Computed values

| Crystal | Symmetry | Method | Band gap by r2SCANh [eV] | Excess of the least direct gap over the band gap by r2SCANh [eV] | observed |
|---|---|---|---|---|---|
| AlCrTe2 | I-42d | r2SCANh | 1.93 | 0.06 | - |
| monoclinic Fe2LaSrN3 | C2 | r2SCANh | 1.80 | 0.08 | - |
| trigonal Mn2CaSb2 | P-3m1 | r2SCANh | 0.95 | 0.95 | - |
| tetragonal FeLi4Sb2 | P4/nmm | r2SCANh | 0.96 | 0.23 | - |
| monoclinic Cr2NiSe2S2 | C2/m | r2SCANh | 1.20 | 0.48 | - |
| rhombohedral CrCuS2 | R3m | r2SCANh | 1.44 | 0.55 | CrCuS2 (R3m): band gap = 0.83 eV (nanostructure, UV-vis-NIR absorption) |
| monoclinic FeTlS2 | C2/m | r2SCANh | 2.06 | 0.20 | - |
| trigonal Sn2CrTlSe6 | P-31m | r2SCANh | 1.21 | 0.05 | - |
| LiFeSe2 | I-42d | r2SCANh | 2.03 | 0.15 | - |